First-principles data

| Compound | Space group | Theory | Modulus of rigidity [GPa] | Young modulus [GPa] | Negative ratio of transverse to axial strain | Calculated density [g/cc] | K [GPa] | A^U | expt. |
|---|---|---|---|---|---|---|---|---|---|
| tetragonal SrVO<sub>3</sub> | P4/mbm | r²SCAN+U | 109 | 273 | 0.25 | 5.39 | 178 | 0.06 | SrVO3 (Pm-3m): shear modulus = 90 GPa, Young's modulus = 224 GPa |
| Ti3MoIn2 | Cmmm | r2SCAN | 58.8 | 153 | 0.30 | 7.30 | 127 | 1.4 | - |
| Au3Sn2Te2 | C2/m | r²SCAN+rVV10 | 16.0 | 43.6 | 0.36 | 10.2 | 50.7 | 0.62 | - |
| tetragonal Ca<sub>2</sub>Pd<sub>4</sub>SnSb<sub>3</sub> | P-4m2 | r2SCAN | 16.7 | 46.9 | 0.41 | 7.34 | 83.8 | 0.27 | - |
| hexagonal Ba<sub>5</sub>Al<sub>5</sub>Ge | P-6m2 | r2SCAN | 18.8 | 47.3 | 0.26 | 4.29 | 32.2 | 0.06 | - |
| SnSb | I4mm | r²SCAN+rVV10 | 28.3 | 71.5 | 0.26 | 6.70 | 46.0 | 1.7 | SnSb (B1, Fm-3m): density = 6.94 g/cm³ |
| tetragonal Sc<sub>2</sub>MgCSb | P4/mmm | r2SCAN | 76.2 | 182 | 0.19 | 4.57 | 98.1 | 0.02 | - |
| orthorhombic BaCaInN | Cmcm | r²SCAN+rVV10 | 22.2 | 55.8 | 0.26 | 4.81 | 36.6 | 0.85 | - |